At the r2SCAN level, Lu3LaO6 (No. 31) (-1% biaxial strain in the (100) plane) (remark: without LO-TO splitting) shows a top optical phonon of 607 cm-1. According to PBEsol, ZnTa4C2P (No. 187) (remark: without LO-TO splitting) has a top optical phonon of 668 cm-1. At the PBEsol level, Sc2OSeF2 (No. 166) shows a mean electron mass of 1.26 m_e. According to LDA, ordered Hf0.5Ti0.5Te2 (No. 119) has a density of states within about 0.4 eV of the Fermi level of 0.639 states/eV per atom. At the rev-vdW-DF2 level, D022 InPd3 shows a volume of 16.3 Å³/atom. At the PBEsol level, ordered NaTa0.5Nb0.5O3 (No. 44) shows a volume of 12.3 Å³/atom. Experimentally, unstrained TiNi (P21/m) has a volume of 13.64 Å³/atom (diffraction). According to r2SCAN, B19′ TiNi (-1% uniaxial strain along [100]) has a volume of 13.5 Å³/atom. At the r2SCAN level, NaZnCl3 (R-3) shows an energy of formation of -1.63 eV/atom. At the r2SCAN+rVV10 level, Mo2YB6 (No. 191) (on the lattice of YNb2B6) shows a density of states within about 0.2 eV of the Fermi level of 0.499 states/eV per atom. According to SG4, ZnSr2TeO6 (No. 12) (remark: doubtful) has a hole mass (harmonic mean over directions) of 1.238 m_e. At the HSE06 level, CN (No. 58) (+0.5% uniaxial strain along [010]) shows a volume of 6.1 Å³/atom. At the r2SCAN level, ordered Cd0.4Zn0.6S0.6Se0.4 (No. 160) (remark: without LO-TO splitting) shows a top optical phonon of 335 cm-1.